Calculated properties

Formula & Symmetry & System & Functional & Remark & Result & measured \\
\hline
tantalum phosphide TaP$_{2}$ & P$\bar{1}$ & - & DFT (r2SCAN) & - & a-axis lattice constant 3.295 Å; b-axis length 4.725 Å; cell parameter along the c axis 6.798 Å; ρ$_{calc}$ 8.434 g/cc; average nearest-neighbor distance ⟨d$_{NN}$⟩ 2.453 Å; average nearest-neighbor distance around P (CN = 5) 2.579 Å & TaP2 (NbAs2 type, C2/m): density 8.41 g/cm³ \\
Mg$_{2}$SiO$_{4}$ & I$\bar{4}$2d & - & DFT (r2SCAN) & - & a-axis lattice constant 6.934 Å; cell parameter along the c axis 6.444 Å; ρ$_{calc}$ 3.017 g/cc; average nearest-neighbor distance ⟨d$_{NN}$⟩ 1.732 Å; average nearest-neighbor distance around Si (CN = 4) 1.635 Å & Mg2SiO4 (Pnma): density 3.222 g/cm³ (300 K) \\
SrCa4O5 & C2/m & +0.8% biaxial strain in the (001) plane & DFT (r2SCAN) & - & a-axis lattice constant 11.52 Å; b-axis length 3.468 Å; cell parameter along the c axis 8.437 Å; ρ$_{calc}$ 3.723 g/cc; average nearest-neighbor distance ⟨d$_{NN}$⟩ 2.381 Å; shortest Ca nearest-neighbour distance 2.345 Å & - \\
ZnHf2In3 & P2/m & - & DFT (r2SCAN) & - & a-axis lattice constant 4.243 Å; b-axis length 4.354 Å; cell parameter along the c axis 6.947 Å; ρ$_{calc}$ 10.42 g/cc; average nearest-neighbor distance ⟨d$_{NN}$⟩ 2.992 Å; average nearest-neighbor distance around Zn (CN = 12) 3.048 Å & - \\
InOF & P2$_{1}$/c & - & DFT (r2SCAN) & - & a-axis lattice constant 5.171 Å; b-axis length 5.377 Å; cell parameter along the c axis 5.467 Å; ρ$_{calc}$ 6.591 g/cc; average nearest-neighbor distance ⟨d$_{NN}$⟩ 2.138 Å; lattice angle β of the conventional cell 96.62 deg & InOF (Fddd): density 6.6 g/cm³ \\
Al3P2As & Pmn21 & - & DFT (r2SCAN) & - & a-axis lattice constant 3.918 Å; b-axis length 11.76 Å; cell parameter along the c axis 5.531 Å; ρ$_{calc}$ 2.838 g/cc; average nearest-neighbor distance ⟨d$_{NN}$⟩ 2.381 Å & - \\
SnGe4 & Imma & +2.4% biaxial strain in the (100) plane & DFT (r2SCAN) & - & a-axis lattice constant 4.093 Å; b-axis length 4.244 Å; cell parameter along the c axis 30.06 Å; ρ$_{calc}$ 5.207 g/cc; average nearest-neighbor distance ⟨d$_{NN}$⟩ 2.536 Å; shortest Sn nearest-neighbour distance 2.641 Å & - \\
NbCuAg & P63/mmc & - & DFT (r2SCAN) & - & a-axis lattice constant 4.488 Å; cell parameter along the c axis 5.267 Å; ρ$_{calc}$ 9.555 g/cc; average nearest-neighbor distance ⟨d$_{NN}$⟩ 2.605 Å & - \\
magnesium mercury zinc telluride MgHg$_{2}$ZnTe$_{4}$ & P$\bar{4}$m2 & - & hybrid DFT (HSE06) & - & a-axis lattice constant 4.548 Å; cell parameter along the c axis 12.87 Å; ρ$_{calc}$ 6.248 g/cc; average nearest-neighbor distance ⟨d$_{NN}$⟩ 2.763 Å & - \\
GaB$_{2}$N$_{2}$P & I$\bar{4}$m2 & under 6 GPa & DFT (r2SCAN) & - & a-axis lattice constant 2.962 Å; cell parameter along the c axis 12.84 Å; ρ$_{calc}$ 4.431 g/cc; average nearest-neighbor distance ⟨d$_{NN}$⟩ 1.765 Å; shortest N nearest-neighbour distance 1.698 Å; longest N–X distance (X = first-shell neighbor) 1.908 Å & - \\
scandium gallium aluminum nitride ScGa$_{2}$AlN$_{4}$ & P3m1 & - & DFT (r2SCAN) & - & a-axis lattice constant 3.241 Å; cell parameter along the c axis 10.48 Å; ρ$_{calc}$ 4.657 g/cc; average nearest-neighbor distance ⟨d$_{NN}$⟩ 1.948 Å; shortest N nearest-neighbour distance 1.875 Å; longest N–X distance (X = first-shell neighbor) 2.145 Å & - \\
lithium tantalum oxide LiTaO$_{3}$ & Pm$\bar{3}$m & - & DFT (r2SCAN) & - & a-axis lattice constant 3.930 Å; ρ$_{calc}$ 6.453 g/cc; average nearest-neighbor distance ⟨d$_{NN}$⟩ 2.128 Å; average nearest-neighbor distance around Li (CN = 12) 2.779 Å & LiTaO3 (3m, R3c): density 7.45 g/cm³ (single crystal) \\
Co-Pd-Au-In compound CoPdAu$_{2}$In & P3m1 & - & DFT (r2SCAN) & not the ground state & a-axis lattice constant 4.310 Å; cell parameter along the c axis 5.663 Å; ρ$_{calc}$ 12.29 g/cc; average nearest-neighbor distance ⟨d$_{NN}$⟩ 2.677 Å & - \\
Co-Ni-Cu compound CoNiCu & Imm2 & - & DFT (r2SCAN) & - & a-axis lattice constant 2.468 Å; b-axis length 3.592 Å; cell parameter along the c axis 7.392 Å; ρ$_{calc}$ 9.184 g/cc; average nearest-neighbor distance ⟨d$_{NN}$⟩ 2.451 Å & - \\
Rh-Pt-In compound Rh$_{2}$PtIn & I4/mmm & - & DFT (r2SCAN) & - & a-axis lattice constant 4.031 Å; cell parameter along the c axis 7.622 Å; ρ$_{calc}$ 13.83 g/cc; average nearest-neighbor distance ⟨d$_{NN}$⟩ 2.774 Å & - \\
B1 ScN & - & - & DFT (r2SCAN) & - & a-axis lattice constant 4.510 Å; ρ$_{calc}$ 4.270 g/cc; average nearest-neighbor distance ⟨d$_{NN}$⟩ 2.255 Å; average nearest-neighbor distance around N (CN = 6) 2.255 Å & a = 4.501 Å (rock-salt, relaxed), density 4.21 g/cm³ (cubic, theoretical density) \\
indium phosphide InP & - & - & DFT (r2SCAN) & - & a-axis lattice constant 5.907 Å; ρ$_{calc}$ 4.699 g/cc; average nearest-neighbor distance ⟨d$_{NN}$⟩ 2.558 Å; average nearest-neighbor distance around P (CN = 4) 2.558 Å & a = 5.87 Å (300 K), density 4.83 g/cm³ (sphalerite) \\
yttrium platinum telluride Y$_{2}$PtTe & R$\bar{3}$m & - & DFT (r2SCAN) & - & a-axis lattice constant 4.152 Å; cell parameter along the c axis 21.79 Å; ρ$_{calc}$ 7.665 g/cc; average nearest-neighbor distance ⟨d$_{NN}$⟩ 2.932 Å & - \\
Y-Ni-Sn compound Y$_{2}$Ni$_{2}$Sn & Immm & - & DFT-PBEsol & - & a-axis lattice constant 4.218 Å; b-axis length 5.562 Å; cell parameter along the c axis 8.219 Å; ρ$_{calc}$ 7.129 g/cc; average nearest-neighbor distance ⟨d$_{NN}$⟩ 2.642 Å & - \\
yttrium lutetium boride Y$_{3}$LuB$_{4}$ & Cm & -0.8% equibiaxial strain in (001) & DFT (r2SCAN) & - & a-axis lattice constant 7.009 Å; b-axis length 6.315 Å; cell parameter along the c axis 6.668 Å; ρ$_{calc}$ 5.654 g/cc; average nearest-neighbor distance ⟨d$_{NN}$⟩ 2.144 Å; shortest Y nearest-neighbour distance 2.612 Å & - \\
strontium palladium germanide SrPdGe$_{3}$ & I4mm & under 5 GPa & DFT (r2SCAN) & - & a-axis lattice constant 4.402 Å; cell parameter along the c axis 10.09 Å; ρ$_{calc}$ 6.995 g/cc; average nearest-neighbor distance ⟨d$_{NN}$⟩ 2.626 Å; mean distance between the palladium site and the 5 closest atoms 2.472 Å & SrPdGe3 (I4mm) at ambient pressure: a = 4.468 Å (X-ray powder diffraction) \\
Na$_{2}$ScSbSe$_{4}$ & P2/m & - & DFT (r2SCAN) & - & a-axis lattice constant 7.044 Å; b-axis length 4.021 Å; cell parameter along the c axis 7.280 Å; ρ$_{calc}$ 4.487 g/cc; average nearest-neighbor distance ⟨d$_{NN}$⟩ 2.826 Å; lattice angle β of the conventional cell 108.5 deg & - \\
B$_{2}$PAs & I$\bar{4}$2d & [110] axis strained uniaxially by -3% & DFT (r2SCAN) & - & a-axis lattice constant 4.591 Å; cell parameter along the c axis 9.365 Å; ρ$_{calc}$ 4.293 g/cc; average nearest-neighbor distance ⟨d$_{NN}$⟩ 1.966 Å; shortest B nearest-neighbour distance 1.942 Å; longest B–X distance (X = first-shell neighbor) 2.065 Å & - \\
ordered In$_{0.8}$Ga$_{0.2}$As & Imm2 & - & DFT (r2SCAN) & - & a-axis lattice constant 4.255 Å; b-axis length 21.30 Å; cell parameter along the c axis 6.019 Å; ρ$_{calc}$ 5.502 g/cc; average nearest-neighbor distance ⟨d$_{NN}$⟩ 2.569 Å & - \\